DFT results

When TlAgTe2 (I-4m2) is measured, a = 3.92, c = 15.22 Å (298 K). According to revTPSS, tetragonal TlAgTe2 (No. 119) has a unit-cell edge length a of 3.380 Å and a lattice parameter c of 19.642 Å.
Experimentally, YbAs (Fm-3m) has a volume of 23.12 Å³/atom (diffraction). According to AM05, cubic YbAs (No. 225) has a volume per atom of 23.2 Å^3/atom.
According to HSE06, monoclinic RbInS2 (No. 15) has a theoretical band gap of 3.23 eV.
Experimentally, Sb2O5 (C2/c) has a volume of 11.37 Å³/atom (diffraction). At the HSE06 level, monoclinic Sb2O5 (No. 15) shows a volume per atom of 11.5 Å^3/atom.
As measured, SrH2 (Pnma) has a volume of 14.93 Å³/atom (293 K, diffraction). According to r²SCANh, orthorhombic SrH2 has a volume per atom of 14.8 Å^3/atom.
According to vdW-DF2, monoclinic MnB4 (No. 14) has a magnetization M of 0.00 μ_B/atom.
Experiment gives BaWO4 (I41/a) a = 5.613, c = 12.72 Å (tetragonal). According to revTPSS, tetragonal BaWO4 has a unit-cell edge length a of 5.655 Å and a lattice parameter c of 12.690 Å.
According to r2SCAN, Heusler Pd2ZrAl (Fm-3m) has a formation enthalpy of -0.82 eV per atom.
When Fe4O5 (Cmcm) is measured, the bulk modulus is 190 GPa (single-crystal and powder X-ray diffraction in neon). According to PBEsol, Reuss's bound at 300 K, on the crystal relaxed again in that, orthorhombic Fe4O5 (No. 63) has a bulk modulus B0 of 182 GPa.
When CeO2 (Fm-3m) is measured, the bulk modulus is 202 GPa (cubic fluorite, high-pressure powder XRD). At the RPA level, ceria (CeO2) (on the r2SCAN structure) shows a bulk modulus B0 of 201 GPa.
According to revTPSS, monoclinic KAsSe2 (No. 9) has a unit-cell edge length a of 7.859 Å, a length of lattice vector b of 11.013 Å, a lattice parameter c of 12.696 Å and an angle β between lattice vectors a and c of 106.92 degrees.
Experimentally, YGa2 (P6/mmm) has a = 4.197, c = 4.094 Å (polycrystal, powder X-ray diffraction). According to revPBE, hexagonal YGa2 (No. 191) has a unit-cell edge length a of 4.248 Å and a lattice parameter c of 4.145 Å.
As measured, Ba2YInSe5 (Cmc21) has a band gap of 2.31 eV (powder, diffuse reflectance). According to HLE17, orthorhombic Ba2YInSe5 (No. 36) (on the r2SCAN+rVV10 structure) has a theoretical band gap of 1.59 eV.
According to rVV10, helvite (Be3Mn4Si3O12S) has a Mn spin magnetic moment ms of 3.91 μ_B.
According to r²SCAN0, hexagonal Sc2Al (No. 194) has a magnetization M of 0.26 μ_B/atom.
According to B3LYP, perovskite BaZrS3 (Pnma) has a formation enthalpy of -2.12 eV per atom.
At the PBE0 level, Th3P4-type Nd3Te4 shows a formation enthalpy of -1.70 eV per atom.
In experiments on Ba3InS4Cl (I4/mcm), the volume is 27.93 Å³/atom (296 K, diffraction). At the RPBE level, tetragonal Ba3InS4Cl (No. 140) shows a volume per atom of 30.3 Å^3/atom.
According to BLYP, zinc-blende CdSe (F-43m) has a c33 of 50.5 GPa, a c44 of 21.3 GPa and a c66 of 21.3 GPa.
According to r²SCAN+D4, xenotime YPO4 (I41/amd) (remark: the highest polar mode's) has a νTO(Γ) of 1063 cm⁻¹.
Measurements on CdF2 (Fm-3m) find a formation enthalpy of -700 kJ/mol (298 K, thermochemical tables). At the revPBE+D3 level, cubic CdF2 shows a formation enthalpy of -2.10 eV per atom.
At the optB86b-vdW level, cubic CeOs4P12 (No. 204) shows a modulus of elasticity in shear (isotropic) of 121 GPa, an E (polycrystalline average) of 297 GPa, an effective isotropic Poisson ratio of 0.224, a c11 of 348 GPa, a c12 of 94.5 GPa and a c13 of 94.5 GPa.
At the r²SCAN+D3 level, rhombohedral RbClO3 (No. 160) (remark: the highest of several in any direction) shows an ωLO(Γ) of 1024 cm⁻¹.
When CaMgSi (Pnma) is measured, the band gap is 0.26 eV (photoemission). According to r²SCAN+D4, orthorhombic CaMgSi (No. 62) has a theoretical minimum direct energy gap of 0.16 eV.
Experimentally, MnF2 (P42/mnm) has a C33 of 167.6 GPa (rutile, single crystal, resonance frequency), a C44 of 31.85 GPa (rutile, single crystal, 300 K, ultrasonic velocity) and a C66 of 72.08 GPa (rutile, single crystal, 300 K, ultrasonic velocity). According to revPBE, rutile-type MnF2 has a c33 of 140 GPa, a c44 of 24.8 GPa and a c66 of 56.1 GPa.
When YCu (Pm-3m) is measured, the formation enthalpy is -39 kJ/mol. At the PET-MAD (a learned potential that was trained on r²SCAN), at its own relaxed structure and not DFT's level, YCu (Pm-3m) shows a formation enthalpy of -0.23 eV per atom.
When CdGa2S4 (I-4) is measured, a = 5.553, c = 10.172 Å. According to PBE0, defect chalcopyrite CdGa2S4 has a unit-cell edge length a of 5.604 Å and a lattice parameter c of 10.258 Å.
Measurements on CoF2 (P42/mnm) find a shear modulus of 37.71 GPa (rutile, 298 K, Hill average from single-crystal elastic constants, ultrasonic pulse) and a Poisson's ratio of 0.347 (rutile, 298 K, Hill average from single-crystal elastic constants, ultrasonic pulse). At the PBEsol level, tetragonal CoF2 (No. 136) shows a modulus of elasticity in shear (isotropic) of 36.9 GPa, an E (polycrystalline average) of 100 GPa, an effective isotropic Poisson ratio of 0.357, a c11 of 132 GPa, a c12 of 104 GPa and a c13 of 97.6 GPa.
According to r²SCANh, monoclinic CsBi4Te6 (No. 12) has a formation enthalpy of -0.44 eV per atom.
At the HSE06 level, orthorhombic BaZnOS (No. 63) shows a theoretical minimum direct energy gap of 3.65 eV.
In experiments on BaSm2CuO5 (Pnma), a = 12.405, b = 5.744, c = 7.283 Å (diffraction, on the paper's own axes). At the revPBE level, BaSm2CuO5 (Pnma) shows a unit-cell edge length a of 12.527 Å, a length of lattice vector b of 5.832 Å and a lattice parameter c of 7.483 Å.
In experiments on CsBi2 (Fd-3m), the Debye temperature is 123 K (single crystal, calorimetric, low-temperature specific heat). At the rev-vdW-DF2 level, Laves phase CsBi2 (Fd-3m) shows a sound velocity, longitudinal of 2.40 km s⁻¹, a transverse sound speed cT of 1.21 km s⁻¹ and a Debye temperature θD of 119 K.